Simulation summary

Calculations on SrPtZn (#194) (keeping the BaPtZn lattice) with DFT-r2SCAN (remark: without LO-TO splitting) yield a highest zone-center phonon frequency of 169 cm-1. Calculations on HfNbC2 (R3m) (on the lattice of TiNbC2) with DFT-PBEsol (remark: without LO-TO splitting) yield a highest zone-center phonon frequency of 780 cm-1. With DFT-r2SCAN, we obtain for NaSr2InI4Br2 (#1) a hole mass (harmonic mean over directions) of 3.972 m_e, a highest zone-centre vibration of the computed cell of 154.6 cm⁻¹ and an energy of mixing from NaSr2InBr6 and NaSr2InI6 in the R3 structure of 6.915 meV/atom. With PET-OMAD-S (machine-learned potential), we obtain for MgSnTe2 (#166) (under 1.5 GPa) a volume of 27.5 Å³/atom. Calculations on Ba3Sn2O7 (#65) with DFT-HSE06 yield a calculated smallest direct gap of 3.577 eV. With EAM (force field), we obtain for Au5Ag (#189) (strained +0.75% in shear between [0001] and [11-20]) (remark: without LO-TO splitting) a highest zone-center phonon frequency of 139 cm-1. Calculations on VRu2Zn (#123) (uniaxial strain ∥ [110]: -0.5%) with DFT-HSE06 yield a calculated band gap of 0.00 eV. With Tersoff (force field), we obtain for SiGe3 (R3m) (+1.5% biaxial strain in the (0001) plane) a volume of 22.5 Å³/atom. With PET-OMat-S (machine-learned potential), we obtain for Cu2In4SbPS4 (#21) a bulk modulus of 56 GPa. Calculations on BaAuGa3 (#107) with optB86b-vdW yield a formation energy of -0.57 eV/atom. With DFT-HSE06, we obtain for Y2PtAl3 (R-3m) (remark: doubtful: it includes the strain energy of another functional's geometry) a formation energy of -0.90 eV/atom. Calculations on hexagonal zinc telluride (#186) (strained +3.38% in shear between [0001] and [1-100]) with PET-MAD-S 1.6+D3(BJ) (machine-learned potential) yield a mean lattice thermal conductivity at 300 K of 26.86 W/(m K), a lattice thermal conductivity across the c axis at 300 K of 26.60 W/(m K), a lattice thermal conductivity along the c axis at 300 K of 27.40 W/(m K) and a mean lattice thermal conductivity at 300 K with a single isotope of each element of 28.13 W/(m K). In experiments on unstrained ZnTe (F-43m), the thermal conductivity is 18 W/(m K) (300 K) and the thermal conductivity is 0.18 W/(cm K), or 18 W/(m K) (300 K, lattice part). In experiments on unstrained ZnTe (cubic, F-43m), the thermal conductivity is 0.18 W/(cm K) (300 K). Calculations on K3AlGa2O6 (#12) with DFT-PBEsol yield a density of 4.476 g/cm³, a mean distance to the nearest neighbour of 2.143 Å, a lattice constant a of 5.224 Å, a lattice constant b of 9.049 Å, a lattice constant c of 6.210 Å and a β of the conventional cell of 106.3 °. With DFT-r2SCAN, we obtain for SiO2 (silicon dioxide) (#122) a calculated band gap of 6.56 eV. In experiments on SiO2 (phase not stated), the band gap is 9.0 eV (300 K). Calculations on Ca2Mn4PbGe3 (Amm2) with DFT-r2SCAN yield a net magnetic moment of 1.56 μB/atom. Calculations on LaPt4Zn (#65) with DFT-r2SCAN yield a lowest optical phonon at the zone centre (negative if imaginary) of 61.09 cm⁻¹. Calculations on MoSi2C3 (#44) with PBEsol+DMFT yield a largest lasting moment of a d shell in the paramagnet of 0.346 μB, a largest instantaneous moment of a d shell of 1.796 μB and a mass enhancement of the quasiparticles of 1.241. Calculations on skippenite (Bi2Se2Te) (under 6 GPa) with BLYP+D3(BJ) yield a volume of 27.7 Å³/atom. As measured, Bi2Se2Te (R-3m) at ambient pressure has a volume of 29.43 Å³/atom (diffraction). With r²SCAN+rVV10, we obtain for Nb2Ni3RhAl6 (#107) (under 10 GPa) a volume of 12.9 Å³/atom. With DFT-HSE06, we obtain for Ba4BiP3O10 (#1) a calculated band gap of 3.55 eV. Calculations on FrInTe2 (#194) with WC yield a mean electron effective mass of 0.07 m_e. Calculations on In3Ga2P2Sb3 (#5) (+1.6% biaxial (010) strain at constant perpendicular cell length) with HISS yield a calculated smallest direct gap of 1.083 eV, an energy relative to the unstrained cell of 6.175 meV/atom and a mean in-plane stress, positive in tension of 2.127 GPa. Calculations on InGa2AlAs4 (#160) with DFT-HSE06 yield a calculated smallest direct gap of 1.079 eV. With DFT-HSE06, we obtain for Sn3S4Te2 (#156) a calculated band gap of 0.00 eV. With r²SCAN+rVV10, we obtain for SeO2 (selenium(IV) oxide) (#19) a formation energy of -0.73 eV/atom. In the lab, SeO2 (P42/mbc) shows a formation enthalpy of -0.777 eV/atom (298 K). With HSE06+D3(BJ), we obtain for Bi2Sb2SSeTe4 (Cm) a calculated smallest direct gap of 0.822 eV. Calculations on Au4Zn (#139) with DFT-PBEsol yield a bulk modulus of 163 GPa. With DFT-PBEsol, we obtain for CoPt (#129) a density of 16.36 g/cm³, a mean distance to the nearest neighbour of 2.522 Å, a lattice constant a of 2.667 Å, a lattice constant c of 7.252 Å and a mean distance from the Co site to its 12 nearest neighbours of 2.570 Å. In the lab, CoPt (phase not stated) shows a density of 15.74 g/cm³ (annealed, partially ordered). With DFT-PBEsol, we obtain for Ba3SrHf2S8 (#5) (remark: doubtful) a hole mass (harmonic mean over directions) of 1.882 m_e. Calculations on YRuP (#189) with DFT-r2SCAN yield a lattice constant a of 6.844 Å, a lattice constant c of 3.767 Å, a density of 7.203 g/cm³ and a mean distance to the nearest neighbour of 2.626 Å. With DFT-HSE06, we obtain for YZnNiSn2 (#119) a calculated band gap of 0.00 eV. Calculations on Ca2Au3 (#164) with PET-MAD-S 1.6 (machine-learned potential) yield a lowest optical phonon at the zone centre (negative if imaginary) of 32.47 cm⁻¹.